DFT results

orthorhombic LiMnCrO4 (#74) by PBEsol, harmonic => PBEsol frequency of the lowest zone-center optical mode (imaginary given as negative) 189 cm^-1, PBEsol wavenumber of the highest mode at q = 0 with no LO-TO correction 637 cm^-1, PBEsol frequency of the softest cell-doubling mode (negative values denote imaginary modes) 97 cm^-1, PBEsol frequency of the most unstable phonon mode (negative, or 0 if no mode is unstable) 0 cm^-1, highest phonon frequency calculated with PBEsol 656 cm^-1, centroid of the PBEsol phonon density of states 416 cm^-1
K3AsS4 (I-43m) by PBEsol, harmonic => PBEsol frequency of the lowest zone-center optical mode (imaginary given as negative) 65 cm^-1, PBEsol wavenumber of the highest mode at q = 0 with no LO-TO correction 378 cm^-1, PBEsol frequency of the softest cell-doubling mode (negative values denote imaginary modes) -42 cm^-1, PBEsol frequency of the most unstable phonon mode (negative, or 0 if no mode is unstable) -42 cm^-1, highest phonon frequency calculated with PBEsol 400 cm^-1
LiCaBO3 (P-62m) by PBEsol, harmonic => PBEsol frequency of the lowest zone-center optical mode (imaginary given as negative) -86 cm^-1, PBEsol wavenumber of the highest mode at q = 0 with no LO-TO correction 1337 cm^-1, PBEsol frequency of the softest cell-doubling mode (negative values denote imaginary modes) 20 cm^-1, PBEsol frequency of the most unstable phonon mode (negative, or 0 if no mode is unstable) -86 cm^-1, highest phonon frequency calculated with PBEsol 1360 cm^-1
trigonal Li2GeN2 (#164) by PBEsol, harmonic => PBEsol frequency of the lowest zone-center optical mode (imaginary given as negative) 255 cm^-1, PBEsol wavenumber of the highest mode at q = 0 with no LO-TO correction 651 cm^-1, PBEsol frequency of the softest cell-doubling mode (negative values denote imaginary modes) 100 cm^-1, PBEsol frequency of the most unstable phonon mode (negative, or 0 if no mode is unstable) 0 cm^-1, highest phonon frequency calculated with PBEsol 750 cm^-1, centroid of the PBEsol phonon density of states 433 cm^-1
Ca3La2N3 (I4/mmm) by PBEsol, harmonic => PBEsol frequency of the lowest zone-center optical mode (imaginary given as negative) 63 cm^-1, PBEsol wavenumber of the highest mode at q = 0 with no LO-TO correction 509 cm^-1, PBEsol frequency of the softest cell-doubling mode (negative values denote imaginary modes) 25 cm^-1, PBEsol frequency of the most unstable phonon mode (negative, or 0 if no mode is unstable) 0 cm^-1, highest phonon frequency calculated with PBEsol 514 cm^-1, centroid of the PBEsol phonon density of states 204 cm^-1
rhombohedral Ca3UO6 (#146) by PBEsol, harmonic => PBEsol frequency of the lowest zone-center optical mode (imaginary given as negative) 158 cm^-1, PBEsol wavenumber of the highest mode at q = 0 with no LO-TO correction 701 cm^-1, PBEsol frequency of the softest cell-doubling mode (negative values denote imaginary modes) 77 cm^-1, PBEsol frequency of the most unstable phonon mode (negative, or 0 if no mode is unstable) 0 cm^-1, highest phonon frequency calculated with PBEsol 706 cm^-1, centroid of the PBEsol phonon density of states 304 cm^-1
cubic CsCu2As (#227), element: Cs by PBEsol, harmonic => PBEsol frequency of the lowest zone-center optical mode (imaginary given as negative) -17 cm^-1, PBEsol wavenumber of the highest mode at q = 0 with no LO-TO correction 348 cm^-1, PBEsol frequency of the softest cell-doubling mode (negative values denote imaginary modes) -43 cm^-1, PBEsol frequency of the most unstable phonon mode (negative, or 0 if no mode is unstable) -43 cm^-1, highest phonon frequency calculated with PBEsol 349 cm^-1
tetragonal Na4WO5 (#79) by PBEsol, harmonic => PBEsol frequency of the lowest zone-center optical mode (imaginary given as negative) 142 cm^-1, PBEsol wavenumber of the highest mode at q = 0 with no LO-TO correction 803 cm^-1, PBEsol frequency of the softest cell-doubling mode (negative values denote imaginary modes) 60 cm^-1, highest phonon frequency calculated with PBEsol 834 cm^-1, centroid of the PBEsol phonon density of states 312 cm^-1, edge ratio ν_high/ν_low of the lowest-frequency vibrational band gap calculated with PBEsol (1 if no gap opens) 1.06
orthorhombic TbZrNiSb4 (#25), element: Ni by PBEsol, harmonic => PBEsol frequency of the lowest zone-center optical mode (imaginary given as negative) 61 cm^-1, PBEsol wavenumber of the highest mode at q = 0 with no LO-TO correction 271 cm^-1, PBEsol frequency of the softest cell-doubling mode (negative values denote imaginary modes) 36 cm^-1, PBEsol frequency of the most unstable phonon mode (negative, or 0 if no mode is unstable) 0 cm^-1, highest phonon frequency calculated with PBEsol 271 cm^-1, centroid of the PBEsol phonon density of states 129 cm^-1
orthorhombic BaSc2OF6 (#65) by PBEsol, harmonic => PBEsol frequency of the lowest zone-center optical mode (imaginary given as negative) 18 cm^-1, PBEsol wavenumber of the highest mode at q = 0 with no LO-TO correction 798 cm^-1, PBEsol frequency of the softest cell-doubling mode (negative values denote imaginary modes) -101 cm^-1, PBEsol frequency of the most unstable phonon mode (negative, or 0 if no mode is unstable) -101 cm^-1, highest phonon frequency calculated with PBEsol 911 cm^-1
hexagonal SrSb2O6 (#193) by PBEsol, harmonic => PBEsol frequency of the lowest zone-center optical mode (imaginary given as negative) 52 cm^-1, PBEsol wavenumber of the highest mode at q = 0 with no LO-TO correction 665 cm^-1, PBEsol frequency of the softest cell-doubling mode (negative values denote imaginary modes) 34 cm^-1, PBEsol frequency of the most unstable phonon mode (negative, or 0 if no mode is unstable) 0 cm^-1, highest phonon frequency calculated with PBEsol 667 cm^-1, centroid of the PBEsol phonon density of states 363 cm^-1
rhombohedral AgMo6Se8 (#148), element: Ag by PBEsol, harmonic => PBEsol frequency of the lowest zone-center optical mode (imaginary given as negative) 12 cm^-1, PBEsol wavenumber of the highest mode at q = 0 with no LO-TO correction 320 cm^-1, PBEsol frequency of the softest cell-doubling mode (negative values denote imaginary modes) -16 cm^-1, highest phonon frequency calculated with PBEsol 323 cm^-1
hexagonal ScNi2H6 (#191) by PBEsol, harmonic => PBEsol frequency of the lowest zone-center optical mode (imaginary given as negative) 131 cm^-1, PBEsol wavenumber of the highest mode at q = 0 with no LO-TO correction 1486 cm^-1, PBEsol frequency of the softest cell-doubling mode (negative values denote imaginary modes) 76 cm^-1, PBEsol frequency of the most unstable phonon mode (negative, or 0 if no mode is unstable) 0 cm^-1, highest phonon frequency calculated with PBEsol 1508 cm^-1, centroid of the PBEsol phonon density of states 808 cm^-1
rhombohedral NaTa(BO3)2 (#148) by PBEsol, harmonic => PBEsol frequency of the lowest zone-center optical mode (imaginary given as negative) 142 cm^-1, PBEsol wavenumber of the highest mode at q = 0 with no LO-TO correction 1224 cm^-1, PBEsol frequency of the softest cell-doubling mode (negative values denote imaginary modes) 36 cm^-1, PBEsol frequency of the most unstable phonon mode (negative, or 0 if no mode is unstable) 0 cm^-1, highest phonon frequency calculated with PBEsol 1410 cm^-1, centroid of the PBEsol phonon density of states 508 cm^-1
rhombohedral Ac3SbSe3 (#161) by PBEsol, harmonic => PBEsol frequency of the lowest zone-center optical mode (imaginary given as negative) 60 cm^-1, PBEsol wavenumber of the highest mode at q = 0 with no LO-TO correction 151 cm^-1, PBEsol frequency of the softest cell-doubling mode (negative values denote imaginary modes) 40 cm^-1, PBEsol frequency of the most unstable phonon mode (negative, or 0 if no mode is unstable) 0 cm^-1, highest phonon frequency calculated with PBEsol 164 cm^-1, centroid of the PBEsol phonon density of states 104 cm^-1
trigonal Ag2CdSe2 (#164) by PBEsol, harmonic => PBEsol frequency of the lowest zone-center optical mode (imaginary given as negative) 69 cm^-1, PBEsol wavenumber of the highest mode at q = 0 with no LO-TO correction 164 cm^-1, PBEsol frequency of the softest cell-doubling mode (negative values denote imaginary modes) 12 cm^-1, PBEsol frequency of the most unstable phonon mode (negative, or 0 if no mode is unstable) 0 cm^-1, highest phonon frequency calculated with PBEsol 167 cm^-1, centroid of the PBEsol phonon density of states 93 cm^-1
GdPd6Ag (Fm-3m) by PBEsol, harmonic => PBEsol frequency of the lowest zone-center optical mode (imaginary given as negative) 74 cm^-1, PBEsol wavenumber of the highest mode at q = 0 with no LO-TO correction 195 cm^-1, PBEsol frequency of the softest cell-doubling mode (negative values denote imaginary modes) 58 cm^-1, PBEsol frequency of the most unstable phonon mode (negative, or 0 if no mode is unstable) 0 cm^-1, highest phonon frequency calculated with PBEsol 195 cm^-1, centroid of the PBEsol phonon density of states 126 cm^-1
orthorhombic UO3 (#65) by PBEsol, harmonic => PBEsol frequency of the lowest zone-center optical mode (imaginary given as negative) 77 cm^-1, PBEsol wavenumber of the highest mode at q = 0 with no LO-TO correction 746 cm^-1, PBEsol frequency of the softest cell-doubling mode (negative values denote imaginary modes) -231 cm^-1, PBEsol frequency of the most unstable phonon mode (negative, or 0 if no mode is unstable) -231 cm^-1, highest phonon frequency calculated with PBEsol 827 cm^-1
B1 RbF by PBEsol, harmonic => PBEsol frequency of the lowest zone-center optical mode (imaginary given as negative) 146 cm^-1, PBEsol wavenumber of the highest mode at q = 0 with no LO-TO correction 146 cm^-1, PBEsol frequency of the softest cell-doubling mode (negative values denote imaginary modes) 58 cm^-1, PBEsol frequency of the most unstable phonon mode (negative, or 0 if no mode is unstable) 0 cm^-1, highest phonon frequency calculated with PBEsol 265 cm^-1, centroid of the PBEsol phonon density of states 126 cm^-1; vs experimental value: highest zone-centre phonon = 156 cm⁻¹ (far-infrared reflection)
tetragonal AlVO4 (#82) by PBEsol, harmonic => PBEsol frequency of the lowest zone-center optical mode (imaginary given as negative) 26 cm^-1, PBEsol wavenumber of the highest mode at q = 0 with no LO-TO correction 1033 cm^-1, PBEsol frequency of the softest cell-doubling mode (negative values denote imaginary modes) 12 cm^-1, PBEsol frequency of the most unstable phonon mode (negative, or 0 if no mode is unstable) 0 cm^-1, highest phonon frequency calculated with PBEsol 1066 cm^-1, centroid of the PBEsol phonon density of states 436 cm^-1
orthorhombic LaThTaO6 (#36) by PBEsol, harmonic => PBEsol frequency of the lowest zone-center optical mode (imaginary given as negative) 41 cm^-1, PBEsol wavenumber of the highest mode at q = 0 with no LO-TO correction 862 cm^-1, PBEsol frequency of the softest cell-doubling mode (negative values denote imaginary modes) -52 cm^-1, PBEsol frequency of the most unstable phonon mode (negative, or 0 if no mode is unstable) -52 cm^-1, highest phonon frequency calculated with PBEsol 907 cm^-1
TlBa2SbO6 (Fm-3m) by PBEsol, harmonic => PBEsol frequency of the lowest zone-center optical mode (imaginary given as negative) -138 cm^-1, PBEsol wavenumber of the highest mode at q = 0 with no LO-TO correction 714 cm^-1, PBEsol frequency of the softest cell-doubling mode (negative values denote imaginary modes) -116 cm^-1, PBEsol frequency of the most unstable phonon mode (negative, or 0 if no mode is unstable) -138 cm^-1, highest phonon frequency calculated with PBEsol 722 cm^-1, PBEsol phonon frequency of the octahedral tilting mode (imaginary shown as negative) -138 cm^-1
shandite-type Pd3Pb2S2 by PBEsol, harmonic => PBEsol frequency of the lowest zone-center optical mode (imaginary given as negative) 49 cm^-1, PBEsol wavenumber of the highest mode at q = 0 with no LO-TO correction 338 cm^-1, PBEsol frequency of the softest cell-doubling mode (negative values denote imaginary modes) 34 cm^-1, PBEsol frequency of the most unstable phonon mode (negative, or 0 if no mode is unstable) 0 cm^-1, highest phonon frequency calculated with PBEsol 341 cm^-1, centroid of the PBEsol phonon density of states 143 cm^-1
cubic CsNa2Sb (#225), element: Na by PBEsol, harmonic => PBEsol frequency of the lowest zone-center optical mode (imaginary given as negative) 62 cm^-1, PBEsol wavenumber of the highest mode at q = 0 with no LO-TO correction 129 cm^-1, PBEsol frequency of the softest cell-doubling mode (negative values denote imaginary modes) 24 cm^-1, PBEsol frequency of the most unstable phonon mode (negative, or 0 if no mode is unstable) 0 cm^-1, highest phonon frequency calculated with PBEsol 160 cm^-1, centroid of the PBEsol phonon density of states 89 cm^-1
hexagonal ThV2O7 (#194) by PBEsol, harmonic => PBEsol frequency of the lowest zone-center optical mode (imaginary given as negative) 30 cm^-1, PBEsol wavenumber of the highest mode at q = 0 with no LO-TO correction 995 cm^-1, PBEsol frequency of the softest cell-doubling mode (negative values denote imaginary modes) 16 cm^-1, PBEsol frequency of the most unstable phonon mode (negative, or 0 if no mode is unstable) 0 cm^-1, highest phonon frequency calculated with PBEsol 998 cm^-1, centroid of the PBEsol phonon density of states 360 cm^-1
Ba2SrAg3Sb3 (P6322), element: Sr by PBEsol, harmonic => PBEsol frequency of the lowest zone-center optical mode (imaginary given as negative) 43 cm^-1, PBEsol wavenumber of the highest mode at q = 0 with no LO-TO correction 171 cm^-1, PBEsol frequency of the softest cell-doubling mode (negative values denote imaginary modes) 35 cm^-1, PBEsol frequency of the most unstable phonon mode (negative, or 0 if no mode is unstable) 0 cm^-1, highest phonon frequency calculated with PBEsol 171 cm^-1, centroid of the PBEsol phonon density of states 93 cm^-1
tetragonal BaLuRu4Ge4 (#123), element: Lu by PBEsol, harmonic => PBEsol frequency of the lowest zone-center optical mode (imaginary given as negative) 61 cm^-1, PBEsol wavenumber of the highest mode at q = 0 with no LO-TO correction 298 cm^-1, PBEsol frequency of the softest cell-doubling mode (negative values denote imaginary modes) 35 cm^-1, PBEsol frequency of the most unstable phonon mode (negative, or 0 if no mode is unstable) 0 cm^-1, highest phonon frequency calculated with PBEsol 298 cm^-1, centroid of the PBEsol phonon density of states 169 cm^-1
cubic RbCu4Br5 (#216), element: Rb by PBEsol, harmonic => PBEsol frequency of the lowest zone-center optical mode (imaginary given as negative) -25 cm^-1, PBEsol wavenumber of the highest mode at q = 0 with no LO-TO correction 215 cm^-1, PBEsol frequency of the softest cell-doubling mode (negative values denote imaginary modes) -26 cm^-1, PBEsol frequency of the most unstable phonon mode (negative, or 0 if no mode is unstable) -26 cm^-1, highest phonon frequency calculated with PBEsol 215 cm^-1
BaBeSi2O6 (P21) by PBEsol, harmonic => PBEsol frequency of the lowest zone-center optical mode (imaginary given as negative) 72 cm^-1, PBEsol wavenumber of the highest mode at q = 0 with no LO-TO correction 1048 cm^-1, PBEsol frequency of the softest cell-doubling mode (negative values denote imaginary modes) 37 cm^-1, PBEsol frequency of the most unstable phonon mode (negative, or 0 if no mode is unstable) 0 cm^-1, highest phonon frequency calculated with PBEsol 1112 cm^-1, centroid of the PBEsol phonon density of states 488 cm^-1
La5Sb3 (P63/mcm) by PBEsol, harmonic => PBEsol frequency of the lowest zone-center optical mode (imaginary given as negative) 53 cm^-1, PBEsol wavenumber of the highest mode at q = 0 with no LO-TO correction 149 cm^-1, PBEsol frequency of the softest cell-doubling mode (negative values denote imaginary modes) 34 cm^-1, PBEsol frequency of the most unstable phonon mode (negative, or 0 if no mode is unstable) 0 cm^-1, highest phonon frequency calculated with PBEsol 150 cm^-1, centroid of the PBEsol phonon density of states 97 cm^-1
Nb2AlC MAX phase (P63/mmc), element: Nb by PBEsol, harmonic => PBEsol frequency of the lowest zone-center optical mode (imaginary given as negative) 84 cm^-1, PBEsol wavenumber of the highest mode at q = 0 with no LO-TO correction 654 cm^-1, PBEsol frequency of the softest cell-doubling mode (negative values denote imaginary modes) 55 cm^-1, PBEsol frequency of the most unstable phonon mode (negative, or 0 if no mode is unstable) 0 cm^-1, highest phonon frequency calculated with PBEsol 657 cm^-1, centroid of the PBEsol phonon density of states 324 cm^-1
rhombohedral Ac3NS3 (#161) by PBEsol, harmonic => PBEsol frequency of the lowest zone-center optical mode (imaginary given as negative) 56 cm^-1, PBEsol wavenumber of the highest mode at q = 0 with no LO-TO correction 480 cm^-1, PBEsol frequency of the softest cell-doubling mode (negative values denote imaginary modes) 34 cm^-1, PBEsol frequency of the most unstable phonon mode (negative, or 0 if no mode is unstable) 0 cm^-1, highest phonon frequency calculated with PBEsol 538 cm^-1, centroid of the PBEsol phonon density of states 182 cm^-1